Calculated properties

LDA+U predicts that V2O2ClBr (No. 25) has a largest spin moment on one atom of 1.862 μB.

LDA+U predicts that an isolated sheet of NiO8Cl2 (No. 148) (2 layers thick) has a largest spin moment on one atom of 1.704 μB.

GGA-PBEsol predicts that C substituting for N in wurtzite AlN (P63mc) (under +0.75% of biaxial strain in the (0001) plane, 1 in 18) has a largest spin moment on one atom of 0.276 μB.

r²SCAN gives RbLaRu2O6 (P4/mmm) (remark: doubtful) a largest spin moment on one atom of 1.429 μB.

r2SCAN+rVV10 gives NiNbO4(0 0 1) surface (No. 13) (9.9 Å thin film) a largest spin moment on one atom of 0.849 μB.

revPBE gives neutral Cd on the Sn site in CdSnF6 (No. 148) (+1.2% biaxial strain in the (0001) plane, 32-atom supercell) a largest spin moment on one atom of 0.300 μB.

In experiments on MnO2 (P42/mnm), the ordered moment is 2.34 μB (for Mn). r²SCAN predicts that ramsdellite MnO2 (remark: not the ground state) has a largest spin moment on one atom of 2.483 μB.

r²SCAN gives the neutral Y vacancy in Y3SiF5 (No. 189) (27-atom supercell) a largest spin moment on one atom of 0.100 μB.

r²SCAN gives the neutral Ti vacancy in rutile TiO2 (24-atom supercell) (remark: doubtful) a largest spin moment on one atom of 0.921 μB.

GGA-PBE predicts that CsMn2P2(1 0 1) surface (No. 139) (3.7 Å thin film) has a largest spin moment on one atom of 3.010 μB.

MS2 gives an isolated sheet of Cr2Cl3Br3 (No. 146) (2 layers thick) a largest spin moment on one atom of 2.898 μB.

LDA (VWN)+U gives a sheet of NiClI (R3m) (2 layers) a largest spin moment on one atom of 1.606 μB.